{"formula": "ordered Mg₀.₂Hg₀.₈S", "sg": "I4̄m2", "xc": "GGA-PBEsol", "Hill-averaged shear modulus G_H [GPa]": 16.01, "aggregate Young's modulus Y (VRH) [GPa]": 44.07, "C11 [GPa]": 88.02, "C12 [GPa]": 39.00, "C13 [GPa]": 53.39, "C33 [GPa]": 67.79}
{"formula": "Cr₂O₃", "sg": "R3̄c", "case": "under biaxial strain of +1% in the (101̄0) plane", "xc": "r²SCAN", "remark": "doubtful", "directional harmonic mean hole mass ⟨1/m_h*⟩⁻¹ [m_0]": 2.900}
{"formula": "B2 TiRu", "sg": "Pm3̄m", "experiment": "formation enthalpy -154 kJ/mol (calorimetry)", "xc": "r²SCAN", "heat of formation [eV/atom]": -0.85}
{"formula": "ordered W₀.₇₅Mo₀.₂₅O₃", "sg": "P4mm", "xc": "GGA-PBE", "remark": "doubtful: the gap is so narrow that the bands may be crossed or inverted", "theoretical minimum direct band gap [eV]": 0.097}
{"formula": "SnC7", "sg": "P-43m", "case": "on the lattice of GeC7", "xc": "GGA-PBE", "low-frequency dielectric constant": 8.6}
{"formula": "ordered Sn₀.₅Ge₀.₅Se₀.₂₅Te₀.₇₅", "sg": "Cm", "case": "uniaxial strain ε = +1.5% along [001]", "xc": "HSE06@PBE", "theoretical minimum direct band gap [eV]": 0.746}
{"formula": "Mo2TiCrN4", "sg": "P2/m", "xc": "GGA-PBEsol", "net magnetic moment μ [μ_B/atom]": 0.00}
{"formula": "ordered PbS₀.₂₅Se₀.₇₅", "sg": "Pmm2", "xc": "rev-vdW-DF2", "ρ_calc [g/cm³]": 7.951, "mean nearest-neighbour distance [Å]": 3.025, "cell parameter a [Å]": 4.321, "lattice parameter b [Å]": 12.27, "lattice parameter c [Å]": 4.324, "avg. NN distance at the Pb site (3 neighbors) [Å]": 3.035}
{"formula": "BaSnS₂", "sg": "R3̄m", "xc": "GGA-PBE", "bulk modulus B [GPa]": 48}
{"formula": "ScAlO3", "sg": "I4/mcm", "xc": "SevenNet-0 (machine-learned potential)", "heat of formation [eV/atom]": -3.12}
{"formula": "CoAl₃", "sg": "Pm3̄m", "xc": "SCAN", "theoretical band gap E_g [eV]": 0.00}
{"formula": "La₃NbO₇", "sg": "Cmcm", "case": "uniaxial strain ε = -3% along [100]", "experiment": "La3NbO7 (Cmcm): a = 11.176, b = 7.639, c = 7.761 Å (polycrystal, X-ray diffraction, on the paper's own axes)", "xc": "GGA-PBE", "cell parameter a [Å]": 10.86, "lattice parameter b [Å]": 7.724, "lattice parameter c [Å]": 7.906, "ρ_calc [g/cm³]": 6.228, "mean nearest-neighbour distance [Å]": 2.163, "shortest La–neighbor distance in the first coordination shell [Å]": 2.340}
{"formula": "ordered AlTe₀.₅S₀.₅", "sg": "Fmmm", "case": "at p = 1 GPa", "xc": "PET-OMAD-S (machine-learned potential)", "volume [Å³/atom]": 22.8}
{"formula": "ordered Cd₀.₅Hg₀.₂₅Zn₀.₂₅Se", "sg": "P3m1", "xc": "Stillinger-Weber (force field)", "Hill-averaged shear modulus G_H [GPa]": 26.72, "aggregate Young's modulus Y (VRH) [GPa]": 69.22, "C11 [GPa]": 99.62, "C12 [GPa]": 40.45, "C13 [GPa]": 34.35, "C33 [GPa]": 91.32}
{"formula": "CdSnSe₂", "sg": "P6̄m2", "xc": "LDA", "remark": "doubtful: it includes the strain energy of another functional's geometry", "heat of formation [eV/atom]": -0.21}
{"formula": "Cu₃AsS₄", "sg": "Pmn2₁", "case": "under biaxial strain of -0.5% in the (001) plane", "experiment": "Cu3AsS4 (Pmn21): a = 7.413, b = 6.44, c = 6.158 Å (diffraction, on the paper's own axes); unstrained Cu3AsS4 (enargite, Pmn21): density 4.4 g/cm³ (specific gravity)", "xc": "GGA-PBE", "cell parameter a [Å]": 7.446, "lattice parameter b [Å]": 6.464, "lattice parameter c [Å]": 6.219, "ρ_calc [g/cm³]": 4.370, "mean nearest-neighbour distance [Å]": 2.287, "shortest Cu–neighbor distance in the first coordination shell [Å]": 2.287}
{"formula": "TiVO₄", "sg": "I4̄m2", "case": "under biaxial strain of +1% in the (110) plane", "xc": "GGA-PBEsol", "net magnetic moment μ [μ_B/atom]": 0.16}
{"formula": "PbSi", "sg": "I-4m2", "xc": "r²SCAN", "remark": "doubtful: it includes the strain energy of another functional's geometry", "heat of formation [eV/atom]": 0.60}
{"formula": "Na₂MgSn", "sg": "P6₃/mmc", "case": "under uniaxial strain of +2% in the [0001] direction, other dimensions fixed", "xc": "WC", "lowest ω_opt(Γ) (< 0 if imaginary) [cm⁻¹]": 54.52}
{"formula": "In₄Ga₂PAs₅", "sg": "P3m1", "case": "at p = 1.5 GPa", "xc": "LDA", "volume [Å³/atom]": 24.8}
{"formula": "GaB₃N₂P₂", "sg": "P3m1", "case": "at the lattice parameters of AlB₃N₂P₂", "xc": "LDA", "directional harmonic mean hole mass ⟨1/m_h*⟩⁻¹ [m_0]": 0.919}
{"formula": "ZrTa₃Nb₄N₈", "sg": "P3m1", "case": "under biaxial strain of +0.75% in the (0001) plane", "xc": "GGA-PBE", "lattice strain perpendicular to the (0001) planes [%]": -0.378}
{"formula": "InB₅N₆", "sg": "R32", "xc": "PBE+D3(BJ)", "ρ_calc [g/cm³]": 3.510, "mean nearest-neighbour distance [Å]": 1.517, "cell parameter a [Å]": 4.648, "lattice parameter c [Å]": 19.19, "avg. NN distance at the In site (3 neighbors) [Å]": 1.937}
{"formula": "rock salt LaTe", "case": "under biaxial strain of -1.5% in the (110) plane", "experiment": "unstrained LaTe (Fm-3m): volume 33.11 Å³/atom (diffraction)", "xc": "r²SCAN", "volume [Å³/atom]": 33.6}